Computed values

hexagonal Cs2NaFeF6; r²SCAN+U (remark: the magnetic order is undecided); largest atomic moment: 4.11 μB; magnetisation: 0.00 T; lead of parallel spins over the best other order: 0.0 meV per magnetic atom
CdZnGeS4 (I-4); HSE06 hybrid DFT; volume: 24 Å³ per atom
Li4BaTe3 (P4/mmm); r2SCAN meta-GGA; electronic permittivity: 5.37; lowest optical vibration at Γ: 46 cm⁻¹; highest vibration at Γ, with the longitudinal shift: 387 cm⁻¹
TaNi8 (I4/mmm); r2SCAN meta-GGA; formation energy: -0.1 eV per atom
cubic BiO2; r2SCAN meta-GGA; formation energy: -0.9 eV per atom
Ni3In2 (Pnma); r2SCAN meta-GGA; net magnetic moment: 0.0 μB per atom
Li3Tl2CuFe2Se6 (P2); r2SCAN meta-GGA; volume: 23 Å³ per atom
WPt (Pmma); r2SCAN meta-GGA; calculated band gap: 0.0 eV
TcCl4 (Cmce); r²SCAN+rVV10; largest atomic moment: 1.81 μB; magnetisation: 0.00 T; lead of parallel spins over the best other order: -57.6 meV per magnetic atom
Cs3LaV2O8 (P-3m1); r²SCAN+rVV10; bulk modulus: 46 GPa
Li2PtS3 (C2/m); evGW0; calculated band gap: 2.4 eV
NiSnO3 (R-3); r²SCAN+U; net magnetic moment: 0.0 μB per atom
Ta3S2 (Aem2); r²SCAN+rVV10; calculated band gap: 0.0 eV
LiCuMnS2 (P2_1/m); GGA-PBE; formation energy: -0.7 eV per atom
LaPtIn4 (P4/mmm); r2SCAN meta-GGA; formation energy: -0.6 eV per atom
GaAlO3 (R-3); AFQMC on the volume (with the RPA's size correction and r²SCAN's curve); volume by AFQMC: 9.11 Å³ per atom; bulk modulus by AFQMC: 242 GPa
Ti3O2 (Cmmm); GGA-PBE; formation energy: -2.0 eV per atom
Zn2BPS6 (C2); HSEsol; calculated band gap: 3.3 eV
LiLuPt2 (Fm-3m); GGA-PBE; formation energy: -0.9 eV per atom
Li2SiTeO6 (C222_1); r²SCAN+rVV10; shear modulus: 49.6 GPa; Young's modulus: 130 GPa
Heusler Ni2ZrIn; GGA-PBE; calculated band gap: 0.0 eV
ScUS3 (Cmcm); GGA-PBE; calculated band gap: 0.0 eV
Ti3ZnC (Pm-3m); r2SCAN meta-GGA; bulk modulus: 160 GPa
CsPr2Ag3Te5 (Cmcm); r²SCAN+rVV10; shear modulus: 19 GPa; Young's modulus: 48 GPa
K3Pb13 (Fm-3); r2SCAN meta-GGA; net magnetic moment: 0.0 μB per atom
Cs2KYCl6 (Fm-3m); GW (G0W0 from r²SCAN); calculated band gap: 8.4 eV
LuNi4Si (Cmmm); r2SCAN meta-GGA; net magnetic moment: 0.0 μB per atom
GdNi (Pm-3m); r2SCAN meta-GGA; formation energy: -0.2 eV per atom [expt.: GdNi (Cmcm): formation enthalpy = -60.6 kJ/mol, or -0.314 eV/atom (powder, direct synthesis calorimetry)]
ZnCoS2 (P3m1); HSE06 hybrid DFT; calculated band gap: 2.8 eV
RaBaSiS4 (Pnma); r²SCAN+rVV10; volume: 26 Å³ per atom
Cs2CuAuCl6 (I4/mmm); HSEsol; formation energy: -1.2 eV per atom
Be11CAs6 (R3); diffusion Monte Carlo on cohesion (with LDA's fixed nodes); cohesive energy by diffusion Monte Carlo: 3.54 eV per atom